Computed values

We ran DFT (PBE) on α-CdSO4 (biaxial ε∥ = +1%, (100) plane) and found that its cell parameter a is 6.539 Å, its length of lattice vector b is 4.906 Å, its lattice parameter c is 4.936 Å, its mass density is 4.372 g/cm3, its average nearest-neighbour interatomic distance is 1.621 Å and its min. S–1NN distance is 1.477 Å. Measurements on CdSO4 (Pmn21) find a = 6.558, b = 4.698, c = 4.719 Å (diffraction, on the paper's own axes). Measurements on unstrained CdSO4 (Pmn21) find a density of 4.7 g/cm³ (288 K).
We ran PBE+D3(BJ) on InBi2SbTe6 (space group R3m, No. 160) and found that its cell parameter a is 4.327 Å, its lattice parameter c is 59.51 Å, its mass density is 7.334 g/cm3, its average nearest-neighbour interatomic distance is 3.041 Å, its min. Te–1NN distance is 2.915 Å and its d_max from Te to its first coordination shell is 3.242 Å.